HSE06 gives orthorhombic OsSn₁₆Ti₇O₄₈ (Cmmm) a volume per atom of 11 Å³/atom.
r²SCAN+U predicts that CaCo2O4 (Pnma) has a volume per atom of 9 Å³/atom.
r²SCAN predicts that monoclinic GaZn₂Sr₂LiN₄ (P2₁) has a volume per atom of 13 Å³/atom.
r²SCAN gives triclinic Zn₇GeRuMo₁₅O₅₆ (P1) a volume per atom of 18 Å³/atom.
r²SCAN+U predicts that monoclinic Ti₅O₇ (C2/m) has a volume per atom of 11 Å³/atom.
r²SCAN gives tetragonal TaHf₄Sc₂N₈ (I4/mmm) a volume per atom of 12 Å³/atom.
HSE06 predicts that rhombohedral ZnSmAsO (R3̄m) has a volume per atom of 18 Å³/atom.
r²SCAN predicts that trigonal Sn₂Ti₁₀C₉ (P3̄m1) has a volume per atom of 12 Å³/atom.
r²SCAN gives hexagonal PdMgCa (P6̄2m) (no spin) a volume per atom of 22 Å³/atom.
Experimentally, Pt2Si (I4/mmm) has a volume of 15.49 Å³/atom (diffraction). r²SCAN gives alpha-Pt₂Si a volume per atom of 15 Å³/atom.
r²SCAN+rVV10 gives tetragonal BeZn₂HgTe₄ (P4̄m2) a volume per atom of 28 Å³/atom.
HSE06+D3 gives orthorhombic PbF₃ (Pmn2₁) a volume per atom of 14 Å³/atom.
r²SCAN gives LiCaGaAsS (R-3m) a volume per atom of 21 Å³/atom.
r²SCAN predicts that rhombohedral Al₂MgGeO₆ (R3) has a volume per atom of 9 Å³/atom.
r²SCAN gives hexagonal PtLaGe (P6₃/mmc) a volume per atom of 23 Å³/atom.
GGA-PBEsol gives hexagonal Ta₃ZnS₆ (P6₃/mcm) a volume per atom of 18 Å³/atom.
r²SCAN+rVV10 predicts that rhombohedral BiLiTe₂ (R3̄m) has a volume per atom of 29 Å³/atom.
r²SCAN gives trigonal Zr₆U₃C₇N₂ (P3̄1m) a volume per atom of 14 Å³/atom.
r²SCAN gives K2MgNiCu3F2 (P4/nmm) a volume per atom of 16 Å³/atom.
r²SCAN gives hexagonal Ga₂InNi₃ (P6/mmm) a volume per atom of 15 Å³/atom.
r²SCAN+U predicts that rhombohedral VCr₃O₆ (R3̄) has a volume per atom of 10 Å³/atom.
r²SCAN predicts that Co3NiSi8 (I4/mmm) has a volume per atom of 13 Å³/atom.
r²SCAN predicts that tetragonal Al₄MoNbLa (I4̄m2) has a volume per atom of 19 Å³/atom.
r²SCAN predicts that hexagonal Nb₃Zr₁₃N₁₆ (P6̄m2) has a volume per atom of 12 Å³/atom.
r²SCAN+rVV10 predicts that tetragonal AlAg₂BSe₄ (I4̄) has a volume per atom of 22 Å³/atom.
r²SCAN+rVV10 predicts that monoclinic Hf₃InS₆ (C2/m) has a volume per atom of 25 Å³/atom.
r²SCAN+rVV10 predicts that orthorhombic Mg₄Se₃Cl₂ (Fdd2) has a volume per atom of 21 Å³/atom.
r²SCAN+rVV10 gives triclinic YLa₃₁CTe₂₃ (P1) a volume per atom of 31 Å³/atom.
r²SCAN+U gives orthorhombic AlFeCa₂O₅ (Pmc2₁) a volume per atom of 12 Å³/atom.
r²SCAN+rVV10 gives tetragonal GeSiSe₄ (I4̄) a volume per atom of 26 Å³/atom.
r²SCAN predicts that Sc3CrO6 (R-3) has a volume per atom of 11 Å³/atom.
r²SCAN predicts that monoclinic W₂BiLiO₈ (P2/c) has a volume per atom of 13 Å³/atom.